How well do first-principles methods describe wakefieldite (YVO4)?

### Bulk modulus
| source | value | notes |
|---|---|---|
| experiment | 138 GPa | - |
| experiment | 130 GPa | powder, high-pressure X-ray diffraction in nitrogen |
| MACE-MPA-0 (machine-learned potential) | 132 GPa | calculated |
| PET-OMAD-S (machine-learned potential) | 133.4 GPa | calculated |
| PET-OMat-S+D3(BJ) (machine-learned potential) | 131.7 GPa | calculated |
| hybrid DFT (HSE06) | 137.4 GPa | calculated |
| r²SCAN+rVV10 | 144 GPa | calculated |
| r²SCAN+U | 139 GPa | calculated |
| DFT-PBEsol | 138.2 GPa | calculated |
| DFT (r2SCAN) | 139 GPa | calculated |

### Thermal expansion at 300 K
| source | value | notes |
|---|---|---|
| experiment | 7.3 10⁻⁶/K | - |
| DFT (r2SCAN) | 3.814 10⁻⁶/K | calculated |
| r²SCAN, quasi-harmonic to first order | 3.5 10⁻⁶/K | calculated |
| DFT-PBEsol | 3.816 10⁻⁶/K | calculated |
| PET-OMAD-S (machine-learned potential) | 4.028 10⁻⁶/K | calculated |

### Lattice constant c
| source | value | notes |
|---|---|---|
| experiment | 6.289 Å | zircon type, single crystal |
| hybrid DFT (HSE06) | 6.269 Å | calculated |
| vdW-DF-cx | 6.265 Å | calculated |
| BEEF-vdW | 6.345 Å | calculated |
| DFT (r2SCAN) | 6.296 Å | calculated |
| PBE0 | 6.263 Å | calculated |
| DFT (LDA) | 6.186 Å | calculated |
| B3LYP | 6.322 Å | calculated |
| rVV10 | 6.354 Å | calculated |
| HSE06+D3 | 6.234 Å | calculated |
| revTPSS | 6.289 Å | calculated |
| DFT-PBE | 6.312 Å | calculated |
| DFT-PBEsol | 6.242 Å | calculated |
| r²SCAN+D4 | 6.276 Å | calculated |
| r²SCAN0 | 6.253 Å | calculated |

### Young's modulus
| source | value | notes |
|---|---|---|
| experiment | 133 GPa | - |
| r²SCAN+U | 141 GPa | calculated |
| PET-OMAD-S (machine-learned potential) | 132.3 GPa | calculated |
| r²SCAN+rVV10 | 142 GPa | calculated |
| MACE-MPA-0 (machine-learned potential) | 127 GPa | calculated |
| hybrid DFT (HSE06) | 142.3 GPa | calculated |
| DFT-PBEsol | 135.5 GPa | calculated |
| PET-OMat-S+D3(BJ) (machine-learned potential) | 128.5 GPa | calculated |
| DFT (r2SCAN) | 141 GPa | calculated |

### C12
| source | value | notes |
|---|---|---|
| experiment | 48.9 GPa | - |
| hybrid DFT (HSE06) | 47.57 GPa | calculated |
| PET-OMAD-S (machine-learned potential) | 49.78 GPa | calculated |
| MACE-MPA-0 (machine-learned potential) | 55.13 GPa | calculated |
| DFT-PBEsol | 50.62 GPa | calculated |
| PET-OMat-S+D3(BJ) (machine-learned potential) | 51.78 GPa | calculated |
| DFT (r2SCAN) | 50.51 GPa | calculated |

### Density
| source | value | notes |
|---|---|---|
| experiment | 4.22 g/cm³ | 298 K |
| experiment | 4.23 g/cm³ | zircon, single crystal |
| DFT-PBEsol | 4.29 g/cm³ | calculated |
| r²SCAN+U | 4.24 g/cm³ | calculated |
| DFT-PBE | 4.15 g/cm³ | calculated |
| r²SCAN+rVV10 | 4.28 g/cm³ | calculated |
| hybrid DFT (HSE06) | 4.26 g/cm³ | calculated |
| r²SCANh | 4.27 g/cm³ | calculated |
| PBE0 | 4.26 g/cm³ | calculated |
| r²SCAN+D3 | 4.27 g/cm³ | calculated |
| DFT (r2SCAN) | 4.24 g/cm³ | calculated |